{"compound": "PbCdSe2", "space_group": "P4/mmm, no. 123", "method": "GGA-PBEsol", "bulk modulus [GPa]": 60}
{"compound": "Al4P3As", "space_group": "I-42m, no. 121", "method": "GFN1-xTB (tight binding)", "bulk modulus [GPa]": 69}
{"compound": "delafossite AgInO2", "space_group": "R-3m", "method": "PBE+D3(BJ)", "bulk modulus [GPa]": 111}
{"compound": "GaB3P4", "space_group": "Cm, no. 8", "method": "GFN1-xTB (tight binding)", "bulk modulus [GPa]": 123}
{"compound": "cubic strontium hafnate", "method": "GGA-PBE", "bulk modulus [GPa]": 163}
{"compound": "PtCu4", "space_group": "Immm, no. 71", "method": "MACE-MPA-0 (machine-learned potential)", "bulk modulus [GPa]": 156}
{"compound": "Pb2SnTi3O9", "space_group": "P-3m1, no. 164", "method": "SevenNet-0 (machine-learned potential)", "bulk modulus [GPa]": 171}
{"compound": "MgPbSSe", "space_group": "R3m", "method": "GGA-PBE", "bulk modulus [GPa]": 57}
{"compound": "Ga2PAs", "space_group": "P3m1, no. 156", "system": "with the lattice vectors of In2PAs", "method": "GFN1-xTB (tight binding)", "bulk modulus [GPa]": 28}
{"compound": "Ni3Ir", "space_group": "Pmm2, no. 25", "method": "SevenNet-0 (machine-learned potential)", "bulk modulus [GPa]": 245}
{"compound": "CdZnTe2", "space_group": "I-42d, no. 122", "method": "LDA", "bulk modulus [GPa]": 48}
{"compound": "TaPtNi2Si4", "space_group": "Pm, no. 6", "method": "PET-OMat-S (machine-learned potential)", "bulk modulus [GPa]": 163}
{"compound": "rock-salt CrN", "space_group": "Fm-3m", "method": "GGA-PBEsol", "remark": "not the ground state", "bulk modulus [GPa]": 223, "measured": "bulk modulus = 257 GPa (powder, 300 K, synchrotron X-ray diffraction in a large-volume press)"}
{"compound": "Ag4TiS4", "space_group": "I-42m, no. 121", "method": "MACE-MPA-0 (machine-learned potential)", "bulk modulus [GPa]": 40}
{"compound": "wurtzite indium phosphide", "space_group": "P6_3mc, no. 186", "method": "GGA-PBE", "bulk modulus [GPa]": 59, "measured": "InP (F-43m): bulk modulus = 71 GPa (from measured elastic constants)"}
{"compound": "cesium hafnium chloride (Cs2HfCl6)", "space_group": "Fm-3m, no. 225", "method": "GGA-PBEsol", "bulk modulus [GPa]": 14}
{"compound": "HfSiC2", "space_group": "P3m1, no. 156", "method": "GGA-PBEsol", "bulk modulus [GPa]": 177}
{"compound": "InGaPBi", "space_group": "Pmm2", "method": "MACE-MPA-0 (machine-learned potential)", "remark": "doubtful: it relaxed to a cell whose proportions differ from the given one's by over 8%", "bulk modulus [GPa]": 47}
{"compound": "GeSi9", "space_group": "I-4, no. 82", "method": "SevenNet-0 (machine-learned potential)", "bulk modulus [GPa]": 89}
{"compound": "GeTiO4", "space_group": "Cmmm", "method": "GGA-PBE", "bulk modulus [GPa]": 204}
{"compound": "Ba2Ag2PSb", "space_group": "P-6m2", "method": "GGA-PBEsol", "bulk modulus [GPa]": 51}
{"compound": "Hf4Zr2NbN7", "space_group": "C2/m, no. 12", "method": "MACE-MPA-0 (machine-learned potential)", "bulk modulus [GPa]": 267}
{"compound": "TiW2TaSi4", "space_group": "Pmm2, no. 25", "method": "SevenNet-l3i5 (machine-learned potential)", "bulk modulus [GPa]": 160}
{"compound": "TiBiO3", "space_group": "Pm-3m, no. 221", "method": "GGA-PBE", "bulk modulus [GPa]": 176}